DFT results

Zn2GeSiN4 (#4) / HSE06 / theoretical band-gap energy 4.20 eV
Re3Co (P63/mmc) / r2SCAN / theoretical band-gap energy 0.00 eV
MgTiF6 (#148) / r2SCAN / theoretical band-gap energy 5.35 eV
Hf2ZrN4 (Pnma) / HSE06 / theoretical band-gap energy 1.99 eV
BaZn2O3 (#63) / HSE06 / theoretical band-gap energy 2.91 eV
InGe7F32 (#217) / HSE06 / theoretical band-gap energy 0.00 eV
RbAgSe4 (#19) / HSE06 / theoretical band-gap energy 1.95 eV [lab value: band gap = 1.58 eV (optical diffuse reflectance)]
PbZrO4 (Cmmm) / HSE06 / theoretical band-gap energy 2.52 eV
LuGaO3 (P63cm) / DD-RSH-CAM with spin-orbit coupling / theoretical band-gap energy 6.01 eV
In8As7P (#216) / HSE06+D3 / theoretical band-gap energy 0.70 eV
fergusonite LuNbO4 / an optimally tuned hybrid with spin-orbit coupling / theoretical band-gap energy 5.88 eV
Ba2ZnS3 (#62) / HSE06 / theoretical band-gap energy 2.95 eV [lab value: band gap = 3.18 eV (powder, optical absorption spectrum)]
CdV2O6 (#60) / r²SCAN+rVV10 / theoretical band-gap energy 2.62 eV
Fe2B2O5 (#2) / HSE06 / theoretical band-gap energy 3.51 eV [lab value: band gap = 3.6 eV (absorption edge from diffuse reflectance)]
Li2Sn2Se3 (#14) / r²SCAN+rVV10 / theoretical band-gap energy 0.84 eV
In2Ti2O7 (C2/m) / HSE06 / theoretical band-gap energy 4.86 eV